First-principles data

cubic Cd3HgS4 in No. 215 / GAM / softest optical mode frequency at q = 0 (negative if unstable): 40.41 cm^-1
monoclinic N in No. 15 / revPBE0 / computed minimum direct band gap: 10.56 eV; vs experiment: N2 (Pa-3): optical gap 8.5 eV (film, 6 K, VUV absorption)
Hf3SnO8 in Immm / WC / computed minimum direct band gap: 2.683 eV
monoclinic In2Ga2AsP2Sb in No. 3 / r2SCAN meta-GGA / minimum first-shell distance around As: 2.501 Å / maximum first-shell bond length around arsenic: 2.623 Å
monoclinic YNbO4 in No. 13, uniaxial strain ∥ [100]: +1.2% / GGA-PBEsol (remark: without LO-TO splitting) / ω_max(Γ): 788 cm^-1; vs experiment: unstrained YNbO4 (M fergusonite (monoclinic), C2/c): highest zone-centre phonon 815 cm⁻¹ (powder, Raman-active modes only, Raman spectroscopy)
Zr5Ir in Cmmm / GGA-PBEsol / average DOS within approximately ±0.2 eV of the Fermi level: 1.439 states/eV per atom / modulus of rigidity (Hill average): 34.82 GPa / isotropic Young's modulus in the Voigt–Reuss–Hill (VRH) scheme: 95.46 GPa / polycrystalline Poisson's ratio ν (Hill average): 0.371 / polycrystalline longitudinal sound velocity: 4.326 km/s / transverse wave speed cT in a polycrystalline solid: 1.960 km/s
GaBAs2 in P-4m2 / PBE0-1/3 / computed band gap Eg: 2.35 eV
LiNbO3-type MgTiO3 in R3c / MACE-MPA-0 (machine-learned potential) / modulus of rigidity (Hill average): 75.84 GPa / isotropic Young's modulus in the Voigt–Reuss–Hill (VRH) scheme: 195.6 GPa / second-order elastic constant C11: 296.8 GPa / second-order elastic constant C12: 116.6 GPa / second-order elastic constant C13: 83.92 GPa / second-order elastic constant C33: 245.8 GPa